Calculated properties

With DFT (PBEsol), we obtain for the (11-20) face of cadmium silicon diphosphide (space group R3m, #160) (t_film = 5.9 Å) an electron work function of 5.27 eV.
Calculations on a neutral N interstitial in chalcopyrite BeSiN2 (space group I-42d) (32-atom cell, from the pure elements) with SevenNet-l3i5 (machine-learned potential) (remark: doubtful) yield a defect formation enthalpy ΔHf of 4.80 eV.
With DFT (PBEsol), we obtain for the (11-20) face of InGaPAs (space group R3m, #160) (t_film = 6.1 Å) an electron affinity of 4.80 eV.
Calculations on a two-dimensional structure of indium(II) telluride (space group P6_3/mmc, #194) (1 ML) with DFT-LDA yield a calculated energy gap of 1.45 eV. Experiment gives InTe (P63/mmc) a band gap of 2.1 eV (film, 1 layer, scanning tunnelling spectroscopy).
With DFT (PBEsol), we obtain for Nb2W2SSe7 (space group Pm) (remark: doubtful: it includes the strain energy of another functional's geometry) an E_f of -0.76 eV/atom.
With DFT (PBEsol), we obtain for hexagonal close-packed palladium an atomic volume of 14.7 Å3/atom. In the lab, Pd (Fm-3m) shows a volume of 14.71 Å³/atom (diffraction).
Calculations on Nb2AsP (space group Imm2, #44) with DFT (PBE) yield an atomic volume of 16.8 Å3/atom.
Calculations on a neutral Cu interstitial in Ba2FeNbO6 (space group P4/mmm) (30-atom cell) with r2SCAN+rVV10 (remark: not the ground state) yield a density of electronic states g(E) within roughly 0.4 eV on either side of the Fermi level of 0.171 states/eV per atom, a DOS spin polarization near EF of -56.13 %, a M_tot per cell of 13.61 μB and a maximum site-projected spin moment of 3.684 μB.